Volume: calculated and measured

Tl4Ta2Se11 (P-1): measured: 28.08 Å³/atom (diffraction) | calculated: r2SCAN+rVV10 28.15 Å³/atom
Remeika phase Nd3Rh4Sn13: measured: 22.64 Å³/atom (diffraction) | calculated: r2SCAN 23.17 Å³/atom
ZrS (P4/nmm): measured: 19.88 Å³/atom (diffraction) | calculated: PBEsol 17.29 Å³/atom; LDA 16.94 Å³/atom; r2SCAN 18 Å³/atom; PBE 17.99 Å³/atom; HSE06 17.68 Å³/atom
alpha-Al2O3: measured: 8.50 Å³/atom (diffraction) | calculated: PBEsol 8.564 Å³/atom; r2SCAN 8.5 Å³/atom; LDA 8.32 Å³/atom; HSE06 8.46 Å³/atom; PBE 8.76 Å³/atom